Mn2TlAsTe in I4mm, #107
functional: r2SCAN+rVV10
density: 6.75 g/cm³
energy above competing phases: -6 meV/atom
cohesive energy: 3.39 eV/atom

TbPtGe2 in Immm, #71
functional: DFT-r2SCAN
energy of formation: -1.0 eV per atom

Cs3As7 in P21/m
functional: r2SCAN+rVV10
net moment: 0.0 μB per atom

c-Zr3N4 in I-43d, compare: structure
functional: RPBE
volume in RPBE: 11.40 Å³ per atom
formation energy in RPBE: -1.292 eV per atom
measured: volume = 10.94 Å³/atom (diffraction)

H2SCl2O4 in Cm, #8
functional: PBE+D3
net moment: 0.0 μB per atom

KOH·4H2O in P1, #1
functional: r2SCAN+rVV10
computed band gap: 5.4 eV

Pu2RuPd in P4/mmm
functional: DFT-PBE
volume: 21 Å³ per atom

VF3 in R-3c
functional: HSE06+D3
computed band gap: 3.1 eV

Ti5NbSb2 in P-4m2, #115
functional: DFT-PBE
net moment: 0.0 μB per atom

LaPdAl2 in Cmcm
functional: DFT-r2SCAN
volume: 21 Å³ per atom

MnAs2O6 in P-31m, #162
functional: r2SCAN+rVV10
density: 5.38 g/cm³
cohesive energy: 4.56 eV/atom

CsSc(SH)4 in I-4
functional: r2SCAN+rVV10
energy of formation: -0.9 eV per atom